Calculated properties

Calculations on tellurium (R-3m, rhombohedral) with r2SCAN+rVV10 yield a bulk over shear modulus of 1.94, a longitudinal sound speed of 2.59 km/s, a transverse sound speed of 1.43 km/s, a mean sound speed of 1.59 km/s, a Debye temperature of 146 K and a minimum lattice thermal conductivity of 0.29 W/(m K). Experiment gives Te (P3221) a transverse speed of sound of 1.41 km/s (polycrystal, 98% dense, ultrasonic pulse-echo). Experiment gives Te (hexagonal, P3121) a longitudinal speed of sound of 2.61 km/s (293 K). Experiment gives Te (trigonal, P3121) a Debye temperature of 153 K.